Computed values

At the DFT (r2SCAN) level, beta-WB [Cmcm] shows a volume of 10.3 Å³/atom. As measured, WB (I41/amd) has a volume of 10.27 Å³/atom (diffraction).